Computed values

compound  symmetry  theory  calculated VBM–CBM gap [eV]  measured
rhombohedral Th$_{3}$AsN$_{3}$  R-3, rhombohedral  HSE06  1.00  -
orthorhombic Pt-Sn compound Pt$_{3}$Sn$_{2}$  Pnma, orthorhombic  r2SCAN  0.00  -
triclinic InI$_{2}$Br  P1, triclinic  HSE06  2.62  -
monoclinic Zn$_{2}$Sn$_{2}$As$_{3}$P  C2, monoclinic  HSE06  0.97  -
dolomite CaMg(CO3)2  R-3  r2SCAN+U  5.87  -
monoclinic Ag$_{2}$HgGeTeS$_{3}$  Cm, monoclinic  QSGW  1.19  -
Ba12Sr4PtTi15O48  Cm  r2SCANh  3.31  -
orthorhombic Ag$_{3}$P$_{2}$O$_{7}$  Imma, orthorhombic  r2SCAN  0.21  -
cubic Mg$_{16}$GeC$_{7}$  Fm-3m, cubic  r2SCANh  0.66  -
triclinic barium platinum oxide (Ba$_{4}$Pt$_{3}$O$_{9}$)  P1, triclinic  HSE06  3.48  -
monoclinic potassium copper sulfide (KCu$_{3}$S$_{2}$)  C2/m, monoclinic  HSE06  1.53  band gap = 1.46 eV (powder, UV-vis absorption)
monoclinic As$_{4}$Se$_{4}$  P2$_{1}$/c, monoclinic  HSE06  2.12  As4Se4 (amorphous): optical gap = 1.55 eV (298 K, photon energy where absorption coefficient is about 8 cm-1, optical transmission)
tetragonal sodium tungsten nitride (Na$_{6}$WN$_{4}$)  P4$_{2}$/nmc, tetragonal  HSE06  2.46  -
monoclinic Ca-Pt-Sn compound Ca$_{3}$PtSn$_{3}$  C2/m, monoclinic  r2SCAN+rVV10  0.00  -
Be15Ge16SbP32  P-4  r2SCAN  0.00  -
monoclinic copper iodide (CuI$_{3}$)  P2/c, monoclinic  HSE06  1.01  -
orthorhombic Ca-Mg-Bi compound Ca$_{2}$MgBi$_{2}$  Cmc2$_{1}$, orthorhombic  HSE06  0.73  -
α-SrSiO3  C2/c  HSE06  6.42  -
rhombohedral calcium gallium oxide (CaGa$_{10}$O$_{16}$)  R3m, rhombohedral  HSE06  3.71  -
triclinic Lu$_{8}$Ge$_{3}$VO$_{20}$  P1, triclinic  HSE06  2.95  -
monoclinic barium yttrium oxide (Ba$_{2}$Y$_{2}$O$_{5}$)  C2/m, monoclinic  G0W0 with spin-orbit coupling  4.84  -
monoclinic GeSiSe$_{3}$  C2/m, monoclinic  HSE06  1.56  -
rhombohedral bismuth indium telluride (Bi$_{3}$InTe$_{6}$)  R3m, rhombohedral  HSE06+D3  0.23  -
calcium ferrite-type CaAl$_{2}$O$_{4}$  Pnma, orthorhombic  DD-RSH-CAM  8.78  -